Calculated properties

Cs2CuInCl6 (space group P-3m1) / DFT-PBEsol (remark: without LO-TO splitting) / highest zone-center phonon frequency: 268 cm⁻¹
cubic BiLi₃, +2.4% biaxial (001) strain at constant perpendicular cell length / DFT-PBE (remark: without LO-TO splitting) / highest zone-center phonon frequency: 307 cm⁻¹
SSeW (space group R3m) / GFN1-xTB (tight binding) (remark: without LO-TO splitting) / highest zone-center phonon frequency: 418 cm⁻¹ [expt.: SSeW (Janus 2H-type monolayer, P3m1): highest zone-centre phonon = 420 cm⁻¹ (monolayer, 298 K, Raman)]
Hf₂NaO₆Sc (space group I4̄2m) / MACE-MPA-0+D3(BJ) (machine-learned potential) (remark: without LO-TO splitting) / highest zone-center phonon frequency: 832 cm⁻¹
rhombohedral Sb / PBE+D3(BJ) (remark: without LO-TO splitting) / highest zone-center phonon frequency: 143 cm⁻¹ [expt.: highest zone-centre phonon = 149.8 cm⁻¹ (A7 (Sb-I), 300 K, Raman spectroscopy)]
N₇Ta₃Zr₄ (space group C2/m) / PET-MAD-S 1.6 (machine-learned potential) (remark: without LO-TO splitting) / highest zone-center phonon frequency: 537 cm⁻¹
hcp Fe (space group P6₃/mmc), +2.25% (101̄0) biaxial strain / DFT-r2SCAN (remark: doubtful; without LO-TO splitting) / highest zone-center phonon frequency: 292 cm⁻¹
MoNb (space group Pm3̄m) / PET-MAD-S 1.6 (machine-learned potential) (remark: without LO-TO splitting) / highest zone-center phonon frequency: 205 cm⁻¹
Al₂BN₃, 2D sheet / DFT-PBEsol (remark: without LO-TO splitting) / highest zone-center phonon frequency: 1148 cm⁻¹
ZrTi3V2N6 (space group Pmm2) / PET-MAD-S 1.6 (machine-learned potential) (remark: without LO-TO splitting) / highest zone-center phonon frequency: 617 cm⁻¹
Cd₃Hg₃Se₈Zn₂ (space group Cmm2), +2.4% (001) biaxial strain / DFT-PBEsol (remark: without LO-TO splitting) / highest zone-center phonon frequency: 200 cm⁻¹
GeHfO₈V₂ (space group P4̄m2) / SevenNet-l3i5 (machine-learned potential) (remark: without LO-TO splitting) / highest zone-center phonon frequency: 696 cm⁻¹